Simulation summary

| crystal | space group | case | measured | functional | remark | result |
|---|---|---|---|---|---|---|
| Ge2Te3 | C2/m | - | - | r²SCAN+D4 | - | average volume per atom 36.2 Å³ per atom |
| ThRhAl | P-62m | - | - | r2SCAN | - | density 9.76 g/cm^3; formation energy with respect to competing phases -63 meV atom⁻¹; cohesive energy per atom 5.94 eV/atom; DOS(E_F) 0.55 per eV per atom |
| Sc3SnB | Pm-3m | (110)-oriented surface | - | r²SCAN+rVV10 | - | γ_surf 1.81 J m⁻² |
| MnCoSn4 | I422 | - | - | r2SCAN | - | largest local moment 3.29 μB; magnetization 0.00 T; absolute value of the spin polarization at E_F 0.00 %; energy gain of the FM state over the most stable alternative spin configuration -55 meV per magnetic atom |
| claudetite (arsenic trioxide) | - | - | highest zone-centre phonon 814 cm⁻¹ (Raman) | r²SCAN+rVV10 | without LO-TO splitting | highest Γ-point phonon frequency 854 cm-1 |
| FePd6Bi | Fm-3m | (111) surface, sites: 1 | - | RPA, on RPBE's structures | - | O adsorption energy (RPA) 0.44 eV; adsorption energy of CO in the random phase approximation -0.95 eV; RPA adsorption energy of O relative to that of CO 1.39 eV |
| hafnium monofluoride | Fm-3m | - | - | r2SCAN | - | average volume per atom 14.4 Å³ per atom |
| TiSn7O16 | R-3 | - | - | r²SCANh | - | density 7.31 g/cm^3; formation energy with respect to competing phases 125 meV atom⁻¹ |
| CaPd4P2 | P42/mnm | - | - | r2SCAN | - | elongation of the equilibrium crystal shape 1; equilibrium morphology flatness 1.09; area-averaged γ of the equilibrium crystal shape (ECS) 1.11 J m⁻²; formation energy of a 5 nm nanoparticle -0.644 eV/atom; sphericity (Wulff construction) 0.94; area fraction of {001} facets in the Wulff shape 1.9 % |
| Mg2VN3 | Cmc21 | - | - | evGW0 from r²SCAN | - | minimum vertical QP gap in eigenvalue-only self-consistent GW with fixed W (evGW0) 4.05 eV |
| TaRu5 | P-62m | - | - | r2SCAN | - | bulk modulus K 307 GPa |
| SrCu9Si4 | I4/mcm | (301)-oriented surface | - | r2SCAN | - | γ_surf 1.55 J m⁻² |
| barium ditelluride | I4/mcm | - | - | r²SCAN+rVV10 | - | density 5.61 g/cm^3; formation energy with respect to competing phases -7 meV atom⁻¹; cohesive energy per atom 3.82 eV/atom |
| stannite Cu2CdSnSe4 | I-42m | - | band gap 0.89 eV | r²SCAN+rVV10 | - | computed E_g 0.00 eV |
| MnFe5Al4 | C2/m | (31-1)-oriented surface, slab: large | - | RPBE | - | E_ad of H using RPBE -0.76 eV; E_ad of S using RPBE -1.89 eV; RPBE adsorption energy difference E_ads(H) − E_ads(S) 1.13 eV |
| CaHf3N4 | Pm-3m | neutral nitrogen-site vacancy | - | r2SCAN | - | vacancy-induced change in total magnetic moment 0.00 μB |
| Sc2NiGe | P21/m | (012)-oriented surface, no spin | - | r2SCAN | - | γ_surf 1.33 J m⁻² |
| strontium zirconium selenide | Pnma | neutral zirconium-site vacancy, Zr-rich | - | r²SCAN+rVV10 | - | E_f 6.59 eV |
| sodium tellurate | Pbcn | - | - | DD-r²SCANH with spin-orbit coupling | - | computed E_g 5.89 eV |
| Bi6MoO12 | R-3 | - | - | r2SCAN | - | modulus of elasticity in shear 28 GPa; Young's modulus (Y) 73 GPa |
| RuSi2 | C2/m | - | - | r2SCAN | - | bulk modulus K 193 GPa |
| Ba2CuScO4 | P4/mmm | - | - | an optimally tuned hybrid (PBE-based, with a spin-orbit correction) | - | computed difference between the minimum direct gap and the fundamental gap with the optimally tuned hybrid functional 0.13 eV |
| K2Mg2O3 | P21/c | - | - | r2SCAN | - | formation energy from the elements -2.18 eV/atom |
| Li2Mg3 | R-3m | (0001)-oriented surface | - | r2SCAN | - | γ_surf 0.64 J m⁻² |
| Mg2In2Te5 | P-3m1 | (0001)-oriented surface | - | RPBE | - | E_ad of H using RPBE 1.68 eV |
| CrPt2 | I4/mmm | - | - | r2SCAN | - | average volume per atom 14.5 Å³ per atom |
| Ag16Sn7TaTe8S16 | P1 | - | - | r²SCAN+rVV10 | - | magnetization M 0.00 Bohr magnetons per atom |
| Tl3ScSe3 | P21/m | neutral Se vacancy, Se-rich | - | r2SCAN | - | E_f 2.54 eV |
| Tb2PtCu | Pmc21 | - | - | r2SCAN | - | modulus of elasticity in shear 30 GPa; Young's modulus (Y) 81 GPa |
| Al2GeS | I-42d | (110)-oriented surface | - | the study of adsorption in HSE06+D4 (starting from r²SCAN's structures) | - | HSE06-D4 E_ad of H -0.16 eV |
| Sr4Hf3O10 | I4/mmm | (001)-oriented surface | - | band alignment in G0W0 (on r²SCAN's bands) | - | G0W0 ionization potential of the most stable surface 5.98 eV; depth of the G0W0 conduction band minimum below the vacuum level at the most stable surface -0.03 eV |
| ErZr3Ir2 | Pmc21 | - | - | r2SCAN | - | elongation of the equilibrium crystal shape 1.01; equilibrium morphology flatness 1.09; surface area fraction of the dominant form on the equilibrium crystal shape 19.8 %; area-averaged γ of the equilibrium crystal shape (ECS) 1.71 J m⁻²; formation energy of a 5 nm nanoparticle -0.524 eV/atom; sphericity (Wulff construction) 0.96 |